First-principles data

| crystal | symmetry | system | measured | theory | theoretical band gap [eV] |
|---|---|---|---|---|---|
| SnGe9Si6 | P3m1, trigonal | (0001) biaxial strain, ε_∥ = +2.4%, ε_⊥ = 0 | - | PBE | 0.00 |
| rutile GeO2 | P4_2/mnm, tetragonal | -4.5% axial strain in the [001] direction | unstrained GeO2 (rutile, P42/mnm): band gap = 4.68 eV | PBE+D3(BJ) | 1.70 |
| Ge4S2SeTe | Pm | - | - | rSCAN | 0.74 |
| Mg2SSe | P-4m2 | +0.5% uniaxial strain along [110] | - | PBE0@PBE | 4.48 |
| LiPSe2 | Cc, monoclinic | - | - | GW (G₀W₀@PBE) | 1.63 |
| CuAl2 | I4/mmm, tetragonal | - | CuAl2 (CuAl2 type, I4/mcm): band gap = 0 eV (a metal, no gap) | PBE | 0.00 |
| InAl3AsP3 | Cm, monoclinic | - | - | HSE06@PBE | 2.18 |
| Ge2Bi3SbTe8 | - | 2D form, ε_biax = +3% in plane | - | HSE06@PBE | 1.03 |
| GeSi2O6 | C222, orthorhombic | -0.75% axial strain in the [001] direction | - | LDA | 4.47 |
| wurtzite ZnSe | - | (10-10) biaxial strain, ε_∥ = +2.4%, ε_⊥ = 0 | unstrained ZnSe (wurtzite, P63mc): band gap = 2.8 eV (300 K, direct) | r2SCAN | 1.48 |
| MgZn2O3 | Imm2, orthorhombic | [001]–[100] shear strain: +3.6% | MgZn2O3 (alloy, P63mc): band gap = 3.99 eV (film, optical transmission) | HSE06@PBE | 3.10 |
| wurtzite InP | P6_3mc, hexagonal | - | InP (P63mc): band gap = 1.42 eV (nanostructure, 300 K, photoluminescence) | PBE+D3(BJ) | 0.61 |
| CO2 | P3121 | at 4 GPa | - | PBE | 6.33 |
| MgGeN2 | P3m1 | - | MgGeN2 (Pna21): band gap = 4.28 eV (film, optical transmittance) | HSE06 | 1.44 |
| α-cristobalite SiO2 | - | - | SiO2 (α-quartz, P3121): band gap = 8.9 eV | HSE06 | 7.34 |
| Pb2SSe | R-3m, rhombohedral | - | PbS0.5Se0.5 (alloy, Fm-3m): band gap = 0.33 eV (300 K) | PBEsol | 0.35 |